Computed values

With PET-MAD-S 1.6 (machine-learned potential), we obtain for HfMoO5 (C2) (remark: without LO-TO splitting) a highest zone-center phonon of 920 cm⁻¹. Calculations on TaRu (P4/mmm, #123) with PW91 yield a lowest optical phonon at the zone centre (negative if imaginary) of 126.0 cm⁻¹. With PBE, we obtain for CaZnCd2F8 (Immm, #71) a computed smallest direct gap of 3.834 eV. With PBE+D3(BJ), we obtain for As2S3 (C2/m, #12) (on the lattice of As2Se3) (remark: without LO-TO splitting) a highest zone-center phonon of 344 cm⁻¹. With WC, we obtain for rutile RuO2 a density of states within about 0.2 eV of the Fermi level of 0.589 states/eV per atom. With PBE, we obtain for NaMg4Sc (F-43m, #216) (-2.4% uniaxial strain along [111]) a computed band gap of 0.00 eV. With PBEsol, we obtain for BaFe2OS2 (Pmmn, #59) a formation energy of -1.19 eV per atom. With rev-vdW-DF2, we obtain for alpha-Ge a shear modulus (Hill average) of 40.04 GPa, a Young's modulus (Hill average) of 98.25 GPa, an elastic constant C11 of 100.4 GPa, an elastic constant C12 of 39.69 GPa, an elastic constant C44 of 48.18 GPa and a Poisson's ratio (Hill average) of 0.227. Measurements on it find a shear modulus of 54.5 GPa (isotropic aggregate from single-crystal elastic constants), a Young's modulus of 133 GPa (single crystal, 298 K, whisker, along its axis), a C11 of 126 GPa (cubic, single crystal), a C12 of 48 GPa (diamond), a C44 of 67 GPa (cubic, single crystal, 298 K, adiabatic) and a Poisson's ratio of 0.28. Calculations on ZnTe (P63mc) with HSE06@PBE yield a computed band gap of 2.23 eV. In experiments on ZnTe (F-43m), the band gap is 2.26 eV. Calculations on Y2ScInN4 (R3m, #160) with HSEsol yield a computed band gap of 1.77 eV. Calculations on LaB6 (Pm-3m, #221) with LDA yield a volume of 9.9 Å³ per atom. In the lab, it shows a volume of 10.26 Å³/atom (diffraction). With PBEsol, we obtain for EuGe2-type CaSi2 (P-3m1, #164) (-1.5% biaxial strain in the (11-20) plane) a density of states within about 0.2 eV of the Fermi level of 0.209 states/eV per atom, a mean Fermi velocity of 6.475 10⁵ m/s and a mean in-plane stress, positive in tension of -1.793 GPa.